PET-MAD-S 1.6 (machine-learned potential) gives the (010) surface of TaNbCN in Cm (9.0 Å film) a surface energy of 3.27 J m⁻².
PBEsol+D3(BJ) predicts that a (110) slab of zinc-blende ZnSe (6.0 Å thin film) has a CBM depth below vacuum of 3.67 eV. As measured, it has an electron affinity of 4.12 eV ((110) face, photoemission ionisation energy minus band gap).
rVV10 gives a (110) slab of ordered Ta0.5Nb0.5Ru in P4/mmm (8.6 Å thin film) a D(E) averaged from about 0.2 eV below to about 0.2 eV above EF of 0.973 states/eV per atom.
r2SCAN predicts that Ge1 Si5 in P2/m has an E_form of 0.01 eV atom⁻¹.